Computed values

Cd2 Mg2 S1 Te3 (Cm) (P = 0.5 GPa) was studied in PET-OMAD-S (machine-learned potential), where its mean atomic volume equals 30.5 Å³ per atom.
Within HSE06+D3(BJ), Bi3 Br4 S4 Sb1 (P1) is found to have a mean atomic volume of 26.2 Å³ per atom.
As1 Ir1 La1 O1 (P4/nmm) was studied in r2SCAN, where its mean atomic volume equals 18.2 Å³ per atom.
Within BEEF-vdW, Ca1 Co2 Si2 (I4/mmm) is found to have a mean atomic volume of 15.1 Å³ per atom.
Ti2 Tl1 (I4/mmm) was studied in MACE-MPA-0 (machine-learned potential), where its mean atomic volume equals 19.0 Å³ per atom.
Within SOGGA11, SiSn (P-6m2) is found to have a mean atomic volume of 27.1 Å³ per atom.
Al1 Cu1 Ni1 Zr1 (F-43m) was studied in PET-OMAD-S (machine-learned potential), where its mean atomic volume equals 14.3 Å³ per atom.
Within vdW-DF-cx, Hf1 Se6 Sn2 (R-3) is found to have a mean atomic volume of 26.2 Å³ per atom.
In the lab, Mg2 O4 Si1 (Pnma) shows a volume of 10.37 Å³/atom (295 K, diffraction). Within SevenNet-l3i5 (machine-learned potential), Mg2 O4 Si1 (Cmc2₁) is found to have a mean atomic volume of 9.0 Å³ per atom.
Within SevenNet-0 (machine-learned potential), TiRh2Ge (I4/mmm) is found to have a mean atomic volume of 14.5 Å³ per atom.
CdZn5S4Se2 (P3m1) was studied in PET-MAD-S 1.6 (machine-learned potential), where its mean atomic volume equals 21.5 Å³ per atom.
In the lab, MgO (Fm-3m) shows a volume of 9.34 Å³/atom (300 K, diffraction). B2 MgO was studied in BLYP, where its mean atomic volume equals 9.5 Å³ per atom.
Within r2SCAN, CaCu4P2 (R-3m) is found to have a mean atomic volume of 14.7 Å³ per atom.
Within BEEF-vdW, PtAu5 (C2/m) is found to have a mean atomic volume of 18.1 Å³ per atom.
Within r2SCAN, Ag1 Ge1 Li1 O3 (P2₁2₁2₁) is found to have a mean atomic volume of 12.4 Å³ per atom.
Cu1 Zn3 (P6₃/mmc) was studied in r2SCAN, where its mean atomic volume equals 13.2 Å³ per atom.
Ca1 F6 In1 Na1 (P3) was studied in PBEsol, where its mean atomic volume equals 11.6 Å³ per atom.
Li1 P1 Ru1 Zr1 (F-43m) was studied in HSE06, where its mean atomic volume equals 13.8 Å³ per atom.
Hf1 Pt2 S2 Se4 (Cm) was studied in optB88-vdW, where its mean atomic volume equals 22.3 Å³ per atom.
Within PBEsol, F4 In3 Lu1 O4 (P1) is found to have a mean atomic volume of 12.8 Å³ per atom.
AgSb (Amm2) was studied in SevenNet-l3i5 (machine-learned potential) (remark: doubtful: it relaxed to a cell whose proportions differ from the given one's by over 8%), where its mean atomic volume equals 23.4 Å³ per atom.
Within PBEsol, Co2 Ni1 Y3 (P4/mmm) is found to have a mean atomic volume of 18.1 Å³ per atom.
Ge1 La2 Si1 (Amm2) was studied in BEEF-vdW, where its mean atomic volume equals 26.5 Å³ per atom.
Mg1 O2 Zn1 (P6₃mc) was studied in r2SCAN, where its mean atomic volume equals 11.8 Å³ per atom.